Calculations on the (1 0 0) face of Na2HgSnSe4 (I-4) (t_film = 16.8 Å) with hybrid DFT (HSE06) yield a calculated E_gap of 2.13 eV.
Calculations on a Sn atom occupying an In lattice site (site 1 of 2) in ordered In0.5Al0.5P (Aem2) (site fraction 1/8) with DFT (r2SCAN) (remark: doubtful) yield a substitutional energy of 1.47 eV.
Calculations on a Se atom occupying a Cl lattice site (12-fold site) in Ba2SrCl6 (P-62m) (site fraction 1/36) with hybrid DFT (HSE06) yield a calculated width of the largest electronic gap close to EF of 2.582 eV, a calculated HOMO-LUMO energy gap ΔEHL of 1.701 eV and a net magnetic moment of the simulation cell (spin only) of 1 Bohr magnetons.
Calculations on a sheet of Nb2Mo2O11 (R-3m) (1 layer) with MS2 yield a VBM depth below vacuum of 8.88 eV.
Calculations on a neutral Hf vacancy defect (site 3 of 3) in Hf5Ti2C7 (P-1) (cell size N_atoms = 42) with DFT (LDA) yield a density of states N(E) averaged over approximately EF ± 0.4 eV of 0.256 states/eV per atom.
Calculations on a 2D sheet of SnZrO3 (R-3) (3L) with DFT (r2SCAN) yield an electron affinity χ of 2.59 eV.
With SCAN+rVV10, we obtain for Mn substituting for Al (next to 1 C and 3 N) in Al6C3N2 (R-3m) (1 in 24) (remark: doubtful: it includes the strain energy of another functional's geometry) a substitutional energy of 2.21 eV.
Calculations on the (10-10) face of Mg2NiSi (P6_3/mmc) (t_film = 7.1 Å) with DFT (r2SCAN) yield a work function φ of 3.51 eV.
With r²SCAN+rVV10, we obtain for Nb4AlB (P4/mcc) a ΔEf of -0.42 eV atom⁻¹.
Calculations on the (010) surface of Cd2HgSe2Te (Cm) (6.6 Å film) with hybrid DFT (HSE06) yield a calculated E_gap of 1.95 eV.
With SevenNet-0 (machine-learned potential), we obtain for neutral Si on the Ni site (site 3 of 4) in TaNi9Si2 (P4/mmm) (48-atom cell, chemical potentials of the pure elements) an E_form of -0.47 eV.
Calculations on a neutral Ge-on-N antisite in Ta3GeN (Cmcm) (30-atom cell) with DFT (r2SCAN) yield an avg. 1NN radial relaxation around the defect (+ outward, − inward) of 0.194 Å and a largest host-atom relaxation distance of 0.235 Å.
With DFT (r2SCAN), we obtain for cubic calcium metagermanate perovskite a shear modulus (VRH average) of 136.1 GPa, a Hill-averaged Young's modulus of 334.6 GPa, a single-crystal elastic constant C11 of 362.1 GPa, a single-crystal elastic constant C12 of 127.6 GPa, a single-crystal elastic constant C44 of 150.4 GPa and a ν (Hill average) of 0.229. As measured, CaGeO3 (Pnma) has a shear modulus of 109.5 GPa (ultrasonic interferometry with synchrotron X-rays).
With MACE-MPA-0 (machine-learned potential), we obtain for a Bi atom occupying a Te lattice site (site 1 of 2) in ordered PtS0.4Se1.2Te0.4 (P1) (site fraction 1/4) (remark: doubtful: it includes the strain energy of another functional's geometry) a substitutional energy of 0.42 eV.
With DFT (PBEsol), we obtain for Ti4SnN2O (P-6m2) a density of states N(E) averaged over approximately EF ± 0.4 eV of 0.514 states/eV per atom.
With hybrid DFT (HSE06), we obtain for an Ir atom occupying a Si lattice site (site 1 of 2) in keatite (silicon dioxide) (site fraction 1/12) (remark: doubtful: the run may have ended in a false, metastable or unconverged electronic or spin state) a substitutional energy of 10.08 eV.
With r²SCAN+SOC, we obtain for the (1 0 0) face of Ba2Sr6Ca (C2/m) (t_film = 6.2 Å) (remark: doubtful: it includes the strain energy of another functional's geometry) a surface energy γ of 0.43 J/m².
With OFR2, we obtain for a Fe atom occupying a vanadium lattice site in VPt9Pd2 (P4/mmm) (site fraction 1/4) (remark: doubtful: it includes the strain energy of another functional's geometry) a substitutional energy of 1.12 eV.
Calculations on ScCoH3 (Cmcm) with DFT (r2SCAN) yield a frequency of the lowest Γ-point optical mode (negative values denote imaginary frequencies) of 177.9 1/cm.
Calculations on ordered Mg0.5Zn0.5O (Pna2_1) with rigid-ion Morse (force field) yield an atomic volume of 11.9 Å³ per atom.
With DFT (PBEsol), we obtain for a N atom occupying an O lattice site in uranium oxytelluride (P4/nmm) (site fraction 1/8) a substitutional energy of 2.23 eV.
Calculations on KZnP (P6_3/mmc) with DFT (r2SCAN) yield a ΔEf of -0.59 eV atom⁻¹.
Calculations on the (100) surface of MgZn2Te3 (I-4m2) (8.7 Å film) with DFT (LDA) (remark: doubtful: it includes the strain energy of another functional's geometry) yield a surface energy γ of 0.46 J/m².
With DFT (r2SCAN), we obtain for CaBiSbO6 (P312) a hole effective mass (harmonic mean over directions) of 3.504 m_0 and an alloy formation enthalpy from the P-31m parent compounds CaBi2O6 and CaSb2O6 of 5.244 meV per atom.
Calculations on a P atom occupying an O lattice site in CaOF (C2/m) (site fraction 1/8) with DFT (PBEsol) yield a calculated width of the largest electronic gap close to EF of 1.867 eV and a calculated HOMO-LUMO energy gap ΔEHL of 0.195 eV.
With PET-OMat-S (machine-learned potential), we obtain for ordered Cd0.2Hg0.6Zn0.2Te (R3m) a shear modulus (VRH average) of 15.13 GPa, a Hill-averaged Young's modulus of 39.45 GPa, a single-crystal elastic constant C11 of 56.70 GPa, a single-crystal elastic constant C12 of 22.12 GPa, a single-crystal elastic constant C13 of 20.09 GPa and a single-crystal elastic constant C33 of 63.59 GPa.
Calculations on a neutral Ca vacancy defect (site 2 of 5) in SrCa11 (P4/mmm) (cell size N_atoms = 24) with DFT (r2SCAN) yield an avg. 1NN radial relaxation around the defect (+ outward, − inward) of -0.017 Å and a largest host-atom relaxation distance of 0.046 Å.
Calculations on the (110) surface of Cs2Te3 (Cmc21) (20.6 Å film) with HSE06@PBE yield a calculated E_gap of 1.32 eV.
With DFT (r2SCAN), we obtain for a Mg atom occupying a Ni lattice site in ZrNi2Si2 (I4/mmm) (site fraction 1/10) a substitutional energy of 1.80 eV.
With PBEsol+SOC, we obtain for RhCo8 (I4/mmm) a magnetic moment of 1.52 μB per atom.
With DFT (r2SCAN), we obtain for Ge substituting for As (site 1 of 2) in Ga4As3Bi (Amm2) (16.7% Ge) a unit-cell parameter a of 4.062 Å, a lattice parameter b of 8.271 Å, a lattice constant c of 11.84 Å, an average distance from the impurity site to the 4 nearest atoms of 2.432 Å and an atomic volume change ΔΩ/Ω0 of -0.353 %.
Calculations on RhPd5 (P4/mmm) with SevenNet-0 (machine-learned potential) yield a ΔEf of 0.03 eV atom⁻¹.